{"compound": "B1 InN", "method": "GGA-PBEsol", "unit cell dimension a [Å]": 4.640, "theoretical density [g/cc]": 8.563, "average nearest-neighbor distance [Å]": 2.320, "shortest nearest-neighbor distance [Å]": 2.320, "observed": "InN (wurtzite, P63mc): density = 6810 kg/m³ (300 K)"}
{"compound": "InGaZnO4", "space_group": "R3m", "system": "cadmium incorporated on the gallium sublattice, sublattice concentration 1/4", "method": "SevenNet-l3i5 (machine-learned potential)", "substitutional energy [eV]": 3.38}
{"compound": "Zn4Te2SSe", "space_group": "Amm2", "method": "Stillinger-Weber (force field)", "Voigt–Reuss–Hill shear modulus [GPa]": 32.86, "VRH Young's modulus [GPa]": 86.98, "maximum zone-centre vibrational frequency of the computational cell [1/cm]": 416.0, "formation energy referenced to the Amm2 phases of Zn4S3Se and Zn4Te3Se [meV/atom]": 20.52, "Poisson's ratio (Voigt–Reuss–Hill average)": 0.324, "polycrystalline P-wave velocity [km s⁻¹]": 4.908}
{"compound": "MnNi2Pd3Ge3", "space_group": "Amm2", "method": "SevenNet-0 (machine-learned potential)", "atomic volume [A^3/atom]": 14.3}
{"compound": "Sr2VTaO6", "space_group": "P4/mmm", "method": "LDA", "DOS near EF (about ±0.4 eV) [states/eV per atom]": 0.260, "spin polarization around the Fermi energy [%]": 53.32, "highest spin magnetic moment among all atomic sites [μ_B]": 1.517}
{"compound": "byströmite (MgSb2O6)", "system": "(100) surface, d_slab = 9.5 Å", "method": "LDA", "remark": "doubtful: it includes the strain energy of another functional's geometry", "surface formation energy [J/m2]": 1.61}
{"compound": "SrCd2PSb", "space_group": "P3m1", "method": "vdW-DF-cx", "E_form [eV per atom]": -0.55}
{"compound": "NiAgCu2(010) surface", "space_group": "P2_1/m", "system": "d_slab = 7.9 Å", "method": "r²SCAN+rVV10", "remark": "doubtful", "DOS near EF (about ±0.2 eV) [states/eV per atom]": 0.489}
{"compound": "HfTiN2O", "space_group": "Cc", "method": "GGA-PBEsol", "remark": "doubtful: it includes the strain energy of another functional's geometry", "E_form [eV per atom]": -2.15}
{"compound": "NiS", "space_group": "Fm-3m", "method": "PET-OMat-S (machine-learned potential)", "atomic volume [A^3/atom]": 13.2, "observed": "NiS (R3m): volume = 14.02 Å³/atom (diffraction)"}
{"compound": "fluorite-type CoSi2(111) surface", "space_group": "Fm-3m", "system": "d_slab = 12.3 Å", "method": "optB86b-vdW", "remark": "doubtful: it includes the strain energy of another functional's geometry", "surface formation energy [J/m2]": 1.78}
{"compound": "Li3BS3", "space_group": "Pnma", "system": "Ge substituting for B, 1 in 4", "method": "LDA", "total spin magnetic moment of the cell [μ_B]": 1, "highest spin magnetic moment among all atomic sites [μ_B]": 0.156}
{"compound": "ScAlN2", "space_group": "P-4m2", "system": "neutral Al vacancy, 32-atom cell", "method": "r²SCANh", "calculated widest DOS gap near the Fermi level EF [eV]": 2.204, "calculated HOMO-LUMO energy gap ΔEHL [eV]": 0.827, "total spin magnetic moment of the cell [μ_B]": 3, "highest spin magnetic moment among all atomic sites [μ_B]": 0.451}
{"compound": "Al4Se3S", "space_group": "P3m1", "system": "germanium incorporated on the aluminum sublattice (site 2 of 4), sublattice concentration 1/16", "method": "r²SCAN+D3(BJ)-ATM", "substitutional energy [eV]": 2.06}
{"compound": "AsSbSeTe2", "space_group": "R3m", "system": "nanosheet, 3 monolayers", "method": "PET-OMAD-S+D3(BJ) (machine-learned potential)", "cleavage energy Ecl [J/m2]": 0.77}
{"compound": "AuAgAl", "space_group": "R3m", "system": "(11-20) surface, 4.4 Å film", "method": "GGA-PBEsol", "average nearest-neighbor distance [Å]": 2.556, "slab thickness d between the centres of the outermost atoms [Å]": 3.008, "shortest nearest-neighbor distance [Å]": 2.502}
{"compound": "Cu2In2SSe3", "space_group": "C2", "method": "GGA-PBE", "atomic volume [A^3/atom]": 24.5}
{"compound": "CuZnS2", "space_group": "P3m1", "system": "silver incorporated on the copper sublattice, 1-in-9 doping, with +2% equibiaxial strain parallel to (0001)", "method": "r²SCAN+SOC", "DOS near EF (about ±0.4 eV) [states/eV per atom]": 0.487}
{"compound": "Li2TiO3", "space_group": "C2/c", "method": "GGA-PBEsol", "shortest nearest-neighbor distance [Å]": 1.949}
{"compound": "YHfC4", "space_group": "Pmmm", "method": "GGA-PBEsol", "DOS near EF (about ±0.4 eV) [states/eV per atom]": 0.200}
{"compound": "NaYAsBr(11-20) surface", "space_group": "R3m", "system": "d_slab = 8.2 Å", "method": "HSE06@PBE", "calculated lowest direct bandgap [eV]": 2.357}
{"compound": "rhombohedral graphite (C)", "method": "rev-vdW-DF2", "unit cell dimension a [Å]": 2.466, "average nearest-neighbor distance [Å]": 1.424, "observed": "a = 2.461, c = 10.064 Å (graphite β, rhombohedral, 298 K)"}
{"compound": "Sb2Te3", "space_group": "R-3m", "system": "nanosheet, thickness 1 layer", "method": "r²SCAN+rVV10", "ionization energy [eV]": 5.04}
{"compound": "Au3CuIn2", "system": "(110) film, about 8 Å thick, with Ga for the outermost In", "method": "GGA-PBEsol", "work function Φ [eV]": 4.76}